{"formula": "ZnAg2SiS4", "sg": "I-4", "case": "+1.6% strain along [110], no Poisson relaxation", "xc": "HISS", "remark": "without LO-TO splitting", "highest zone-center phonon [cm-1]": 517}
{"formula": "Al3Co4Ge", "sg": "P4/mmm", "xc": "DFT (PBEsol)", "remark": "without LO-TO splitting", "highest zone-center phonon [cm-1]": 385}
{"formula": "ordered W0.5Mo0.5S0.5Se1.5", "sg": "P3m1", "xc": "GFN1-xTB (tight binding)", "remark": "doubtful: it relaxed to a cell whose proportions differ from the given one's by over 8%; without LO-TO splitting", "highest zone-center phonon [cm-1]": 370}
{"formula": "NiZnSi", "sg": "Pmmm", "xc": "DFT (PBEsol)", "remark": "without LO-TO splitting", "highest zone-center phonon [cm-1]": 408}
{"formula": "AlHf2", "sg": "I4/mmm", "xc": "DFT (PBEsol)", "remark": "without LO-TO splitting", "highest zone-center phonon [cm-1]": 271}
{"formula": "Ba4As2HBr", "sg": "R-3m", "case": "biaxially strained by -1.5% in the (0001) plane", "xc": "hybrid DFT (HSE06)", "remark": "without LO-TO splitting", "highest zone-center phonon [cm-1]": 587}
{"formula": "FrLuO2", "sg": "P63/mmc", "xc": "PET-MAD-S 1.6 (machine-learned potential)", "remark": "without LO-TO splitting", "highest zone-center phonon [cm-1]": 500}
{"formula": "AlGe2Sb", "sg": "I-42d", "case": "+1.6% equibiaxial strain in (001), other strain components zero", "xc": "hybrid DFT (HSE06)", "remark": "without LO-TO splitting", "highest zone-center phonon [cm-1]": 356}
{"formula": "SnPb3O", "sg": "Pm-3m", "xc": "DFT (PBEsol)", "remark": "without LO-TO splitting", "highest zone-center phonon [cm-1]": 107}
{"formula": "BaLi2SiS4", "sg": "I-42m", "xc": "PET-MAD-S 1.6 (machine-learned potential)", "remark": "without LO-TO splitting", "highest zone-center phonon [cm-1]": 503}
{"formula": "LiRbTeBr6", "sg": "P312", "xc": "PBEsol+D3", "remark": "doubtful: it relaxed to a cell whose proportions differ from the given one's by over 8%; without LO-TO splitting", "highest zone-center phonon [cm-1]": 297}
{"formula": "Cu2CdI4", "sg": "I-42m", "xc": "DFT (PBEsol)", "remark": "without LO-TO splitting", "highest zone-center phonon [cm-1]": 148}
{"formula": "K2InLiTeSe", "sg": "I212121", "xc": "hybrid DFT (HSE06)", "remark": "without LO-TO splitting", "highest zone-center phonon [cm-1]": 332}
{"formula": "calcite calcium carbonate", "sg": "R-3c", "case": "pressure: 4 GPa", "xc": "DFT (PBEsol)", "remark": "without LO-TO splitting", "highest zone-center phonon [cm-1]": 1456, "expt.": "CaCO3 (calcite, R-3c): highest zone-centre phonon = 1440 cm⁻¹ (powder, film, micro-Raman)"}
{"formula": "NbTa2N3", "sg": "Ima2", "xc": "DFT (PBEsol)", "remark": "without LO-TO splitting", "highest zone-center phonon [cm-1]": 701}
{"formula": "ordered SnS0.25Se0.75", "sg": "R-3m", "xc": "vdW-DF-C09", "remark": "without LO-TO splitting", "highest zone-center phonon [cm-1]": 207}